DFT results

crystal  symmetry  system  method  remark  result  experiment
tetragonal C2HgN2  #122  under +1.5% shear between [110] and [001]  r2SCAN+D3(BJ)  -  effective mass of electrons 1.24 m_e  -
tetragonal Ba2SeH2  #139  +1.6% [100] uniaxial strain  ωB97X  -  calculated lowest direct band-gap energy E_dir 7.582 eV  -
orthorhombic K2HfHF5  #38  external pressure of 16 GPa  GGA-PBEsol  -  energy at which optical absorption first reaches 10 per micrometre 5.659 eV; reflectance R at λ = 589 nm 6.989 %; refractive index at 589 nm 1.719; extinction coefficient at 589 nm 0.000; extinction coefficient at 193 nm 0.585  -
trigonal W2Mo2SeTe7  #156  -  rev-vdW-DF2  -  calculated lowest direct band-gap energy E_dir 0.587 eV  -
trigonal K2TiN2  #164  biaxial ε∥ = +2.4%, (0001) plane  optB86b-vdW  -  mean density of states in a window of roughly ±0.2 eV centred on EF 0.490 states/eV per atom  -
triclinic C4Cl4S3  #2  -  HSE06+D3  -  calculated band gap 3.24 eV  -
tetragonal ordered Sr0.5Ca0.5Te2  #125  -  TASK  -  median photon energy of the optical transitions 4.592 eV  -
hexagonal Na2NiCuAs2  #187  -  GGA-PBEsol  -  mean density of states in a window of roughly ±0.2 eV centred on EF 0.596 states/eV per atom  -
KVHFCl2  Pmmm  -  GGA-PBEsol  -  average volume per atom 18.8 A^3/atom  -
tetragonal Ti4CoCu  #123  -  MACE-MPA-0 (machine-learned potential)  -  bulk elastic modulus 155 GPa  -
PdAu5Ag4  Cmmm  -  GGA-PBEsol  -  mean density of states in a window of roughly ±0.2 eV centred on EF 0.266 states/eV per atom; shear modulus (VRH average) 34.62 GPa; Young's modulus E in the Hill approximation 96.66 GPa; νH 0.396; longitudinal sound velocity vl (polycrystalline) 3.626 km s⁻¹; polycrystalline transverse sound velocity 1.505 km s⁻¹  -
triclinic C14H16Cu2N8S4  #2  external pressure of 1 GPa  LDA  doubtful: the gap is so narrow that the bands may be crossed or inverted  calculated band gap 0.10 eV  -
triclinic ScSeTe  #2  -  GGA-PBEsol  -  formation energy -1.14 eV per atom  -
tetragonal Ca2Cu3AlGa4  #115  -  optB88-vdW  -  mean density of states in a window of roughly ±0.2 eV centred on EF 0.418 states/eV per atom  -
tetragonal Ta2Ir  #139  +1% [001] uniaxial strain  r²SCAN  -  a 2.878 angstrom; unit-cell parameter c 12.23 angstrom; mass density 18.17 g/cm^3; average nearest-neighbour interatomic distance 2.792 angstrom; d_min(Ir–first shell) 2.792 angstrom; distance from iridium to the furthest atom in its first coordination sphere 2.878 angstrom  -
trigonal Ti3C2  #164  -  r²SCAN  -  formation energy -0.90 eV per atom  -
A15 Zr3Au  #223  -  r²SCAN  -  formation energy -0.38 eV per atom  -
trigonal TaRe2S4Se2  #156  -  vdW-DF3-opt2  -  calculated band gap 0.00 eV  -
monoclinic YAlCl6  #5  +2% biaxial strain parallel to (001), zero out-of-plane strain  HSE06+D3  -  effective mass of electrons 1.19 m_e  -
triclinic C16H4F6P2Te2  #2  -  rVV10  -  average volume per atom 13.4 A^3/atom  -
LaAgF4  P4/mmm  -  WC  -  average volume per atom 15.7 A^3/atom  -
hexagonal AuCoO2  #194  -2.25% strain along [0001], no Poisson relaxation  HISS+SOC  -  calculated band gap 1.66 eV  -
C4H6AuF6N2P  Pa-3  -2% uniaxial strain along [110]  rVV10  -  average volume per atom 11.4 A^3/atom  unstrained C4H6AuF6N2P (Pa-3): volume = 11.80 Å³/atom (90 K, diffraction)
tetragonal ScCrC2  #129  -  HSE  -  minimum optical phonon frequency ω_min at the Γ point (imaginary modes negative) 118.8 cm-1  -